Simulation summary

compound, space group, case, functional, result, measured
indium monophosphide (InP), -, "biaxial ε_∥ = -1%, (001) plane", PBE, density 4.622 g/cm³; mean distance to the nearest neighbour 2.572 Å; shortest distance from P to its first shell of neighbours 2.572 Å; longest distance from P to its first shell of neighbours 2.572 Å; strain normal to the (001) plane 1.038 %, "unstrained InP (zincblende, F-43m): density 4.8 g/cm³"
NiFeO2, "P2/m, no. 10", -, PBE, volume 9.6 Å³ per atom, -
h-BN-type magnesium monoxide, -, -, PBE, lowest optical phonon at the zone centre (negative if imaginary) 287.5 cm⁻¹; mean electronic relative permittivity 2.977, "MgO (cubic, Fm-3m): electronic permittivity 2.964"
Al2TeSe, "R3m, no. 160", -, PET-OMAD-S+D3(BJ) (machine-learned potential), formation energy -0.38 eV per atom, -
barium metastannate (BaSnO3), "R32, no. 155", -, PBE, formation energy -1.95 eV per atom, -
orthorhombic calcium dibromide, -, "biaxial ε_∥ = +2.4%, (100) plane", vdW-DF-cx, electron effective mass 0.80 electron masses, -
cubic titanium(IV) oxide, "Fm-3m, no. 225", -, SevenNet-0 (machine-learned potential), volume 9.3 Å³ per atom, "TiO2 (P42/mnm): volume 10.39 Å³/atom (300 K, diffraction)"
Sn2PbSrO6, "P4/mmm, no. 123", -, PBEsol, formation energy -1.85 eV per atom, -
MgTeO4, "Cmcm, no. 63", -, HSE06@PBE, calculated smallest direct gap 3.372 eV, -
HfZn2GeO6, "R3, no. 146", at 4 GPa, LDA, calculated band gap 3.10 eV, -
MgIn2N2, R-3m, -, PBE+D3, volume 14.9 Å³ per atom, -
SnSiO4, "F-43m, no. 216", -, PBEsol, formation energy -2.04 eV per atom, -